Computed values

LaPtSi<sub>3</sub> in I4mm by rev-vdW-DF2 -> calculated band gap 0.0 eV
RbPbTlBr<sub>6</sub> in P312 by r²SCAN+rVV10 -> calculated band gap 1.6 eV
1T-TiSe2 in P-3m1 by N12-SX -> calculated band gap 0.0 eV [measured: band gap 0.08 eV (1T, normal (undistorted) phase, single crystal, ARPES)]
In<sub>2</sub>GaBP<sub>3</sub>Sb in Amm2 by r²SCAN0 -> calculated band gap 1.8 eV